Simulation summary

We ran r²SCAN+U on the double perovskite strontium nickel molybdate(112) surface (I4/m) and found that its surface energy per unit area is 1.19 J m⁻².
We ran r²SCAN+rVV10 on La3Sb2S (Fddd) and found that its magnetization M is 0.00 Bohr magnetons per atom.
When monoclinic SiC4N4H10 (P21) is calculated with r2SCAN meta-GGA (remark: without LO-TO splitting), the highest optical phonon frequency at Γ is 3258 1/cm.
When hP12-tungsten diboride is calculated with r2SCAN meta-GGA, the density ρ is 12.45 g/cm³, the ΔE vs. competing phases is 34 meV/atom, the cohesive energy E_c is 7.12 eV/atom and the density of states at the Fermi energy is 0.25 per eV per atom. In experiments on WB2 (hexagonal), the density is 12.75 g/cm³.
When monoclinic CrLaO4Cl (C2/m) is calculated with r²SCAN+U with independent particles and r²SCAN+U's gap, where absorption reaches 1 per μm (remark: by direct transitions alone, 0.50 eV above the indirect gap), the E(α = 1 μm⁻¹) is 2.50 eV.
When tetragonal Ni2ErGe2 (I4/mmm) is calculated with r²SCAN, from the Fermi surface, the average Drude plasma frequency is 4.99 eV.
We ran HSE06 hybrid DFT on rhombohedral YCrB2O6 (R-3) (temperature: 300) and found that its relative contribution of four-phonon processes to the scattering of heat-carrying modes at room temperature, from the Boltzmann transport equation with HSE06 is 3.8 % and its HSE06 BTE mean free path Λ_50 at 50% thermal conductivity accumulation at room temperature is 62.4 nm.
We ran isotropic Eliashberg theory in r²SCAN on orthorhombic CuPd2Zr (Pmmn) (spin-orbit: if heavy) and found that its T_c from the isotropic Eliashberg equations using r2SCAN with any SOC correction applied is 0.0 K.
We ran r2SCAN meta-GGA on Zr2SnC MAX phase (P63/mmc) and found that its unscreened plasma frequency ω_p from the r²SCAN functional is 4.94 eV, its r2SCAN square-wire resistivity ρ (w = 8 nm, T = 300 K) is 25.7 μΩ·cm, its r2SCAN electron-phonon resistivity at 77 K in the Ziman approximation is 2.56 μΩ·cm, its τ_Drude (300 K, r2SCAN) is 11.7 fs, its temperature coefficient of resistivity (TCR) due to electron-phonon scattering at room temperature, calculated with r2SCAN is 0.384 % per K and its ρ_max/ρ_min over crystal directions in r2SCAN is 2.09.
We ran r2SCAN meta-GGA on hexagonal Mn6ScSi6 (P6/mmm) and found that its maximum local magnetic moment is 2.20 Bohr magnetons, its J_s is 0.00 T, its spin polarization ratio at the Fermi energy (absolute value) is 0.00 % and its energetic preference for ferromagnetism over the lowest-lying alternative ordering is -11 meV per magnetic atom.
We ran r²SCAN+rVV10 on the (001) surface of SiSeS (C2/m) and found that its surface energy per unit area is 0.13 J m⁻².
We ran r²SCAN+rVV10 on tetragonal BiAl2As (I-42d) and found that its formation energy from the elements is -0.26 eV/atom.
We ran Meep, on r²SCAN with the gap of HSE06 on orthorhombic Nb3CaO6 (Immm) and found that its ER of the wire-grid polarizer (WGP) at 365 nm is 11.9 dB and its WGP transmittance at 365 nm is 70 %.
When orthorhombic Pt6La5 (Cmmm) is calculated with r2SCAN meta-GGA, the magnetization M is 0.00 Bohr magnetons per atom.
When Mg2CdZnS4 (I-42m) is calculated with HSE06 hybrid DFT, the lattice thermal conductivity κ_a at room temperature (Boltzmann transport, HSE06 hybrid functional) is 11.54 W/mK, the HSE06 phonon thermal conductivity in the b direction at room temperature from Boltzmann transport theory is 11.54 W/mK, the HSE06 lattice thermal conductivity κ_lat in the c direction at room temperature from the phonon Boltzmann equation is 8.66 W/mK, the HSE06 BTE mean free path Λ_50 at 50% thermal conductivity accumulation at room temperature is 143.1 nm, the average lattice thermal conductivity without isotope scattering at room temperature from the Boltzmann transport equation using HSE06 is 10.92 W/mK and the relative contribution of four-phonon processes to the scattering of heat-carrying modes at room temperature, from the Boltzmann transport equation with HSE06 is 9.7 %.
We ran r²SCAN+rVV10 on the monoclinic Sn3In2S7(102) surface (P21/m) and found that its surface energy per unit area is 0.36 J m⁻².
When agmantinite (SnMnAg2S4) is calculated with r2SCAN meta-GGA, the magnetization M is 0.00 Bohr magnetons per atom.
We ran r2SCAN meta-GGA on Ti3Mn (Immm) and found that its rigidity modulus is 74 GPa and its modulus of elasticity is 190 GPa.
When monoclinic Hf4CaSr3O12 (Pm) is calculated with HSE06 hybrid DFT, the theoretical electronic band gap is 5.91 eV.
We ran HSE06 hybrid DFT on orthorhombic TaGaBr8 (Cmcm) and found that its theoretical lowest direct bandgap is 3.09 eV.
When triclinic BGGS (P1) (bands: hse06, direction: fastest, kelvin: 300, field: 100, length: 50, alpha: 0.69) is calculated with ensemble Monte Carlo (on r²SCAN's valleys corrected by HSE06, with an input set by hand) (remark: with an input chosen by hand, still rising where the simulation ends), the electron peak velocity v_peak is 0.91 10⁷ cm/s.
We ran r2SCAN meta-GGA on cobalt triantimonide skutterudite and found that its volume is 23.2 Å³ per atom. As measured, it has a volume of 23.69 Å³/atom (diffraction).
We ran r2SCAN meta-GGA on scheelite-type barium molybdate(VI) and found that its κ_ph,a (300 K, r2SCAN BTE) is 2.76 W/mK, its κ_lat,b (300 K, BTE, r2SCAN) is 2.76 W/mK, its κ_L along c at room temperature (r2SCAN-BTE) is 2.23 W/mK, its phonon MFP at 50% of cumulative κ_L at room temperature from the Boltzmann transport equation with r2SCAN is 15.6 nm, its κ_L (avg., isotopically pure, 300 K, r2SCAN-BTE) is 2.60 W/mK and its Γ_4ph/Γ_total of heat-carrying phonons at room temperature (r2SCAN, BTE) is 12.2 %.
When the tetragonal AlTh4Ge(310) surface (I422) is calculated with r²SCAN+rVV10, the surface energy per unit area is 1.61 J m⁻².